First-principles data

With r²SCAN+rVV10, we obtain for the (40-1) surface of PdS6V2 in No. 12 an E_surf of 0.3 J m-2. With r²SCAN+rVV10, we obtain for Ba3Bi4 in No. 43 an average volume per atom of 42 Å³/atom. Calculations on Bi3Pb in No. 164 with r²SCAN+rVV10 yield a compression modulus of 38 GPa. With r²SCAN, from the Fermi surface, we obtain for Ba4FGe4H5Pd2Rh2Sr in No. 44 a mean plasma frequency of 2.51 eV. Calculations on Mg2AgBi2 in C2/m with r²SCAN+rVV10 yield an average volume per atom of 27 Å³/atom. With DFT (r2SCAN), we obtain for C54 Si2Ti in No. 70 (spin-orbit: if heavy) an Allen–Dynes logarithmic average frequency of 30.9 meV and a r2SCAN λ⟨ω²⟩ with spin-orbit correction where applied of 348 meV². With DFT (r2SCAN), we obtain for Nb2Ni in No. 136 a compression modulus of 195 GPa. With hybrid DFT (HSE06), we obtain for AlLiP4Si2 in No. 82 a net magnetic moment μ of 0.0 μB/atom. With linear response in PBEsol, we obtain for Fr2Rb2Se in No. 166 a λep of 0.26. With DFT (r2SCAN), we obtain for ordered In0.5Ga0.5N in No. 122 a mass density of 6.62 g/cc, an energy above the convex hull of competing phases of 33 meV atom⁻¹ and a cohesion energy of 4.05 eV per atom. With r²SCAN+rVV10, we obtain for LiBe5NOF12 in P1 a compression modulus of 24 GPa. Calculations on Ba4Mo6O19 in No. 197 with DFT (r2SCAN) yield an average volume per atom of 15 Å³/atom. As measured, AlSb (F-43m) has a band gap of 1.68 eV (27 K). With hybrid DFT (HSE06), we obtain for AlSb in No. 223 a calculated bandgap energy of 1.3 eV. Calculations on Ag9C3Ti4 in No. 166 with DFT (r2SCAN) yield a mass density of 8.29 g/cc, an energy above the convex hull of competing phases of 46 meV atom⁻¹, a cohesion energy of 4.58 eV per atom and a total DOS at the Fermi energy of 0.36 per eV per atom. Calculations on AsNa4Sc in No. 129 with DFT (r2SCAN) yield an average volume per atom of 33 Å³/atom. With DFT (r2SCAN), we obtain for Al2O5Sn in No. 10 a mass density of 4.54 g/cc, an energy above the convex hull of competing phases of 196 meV atom⁻¹ and a cohesion energy of 5.64 eV per atom.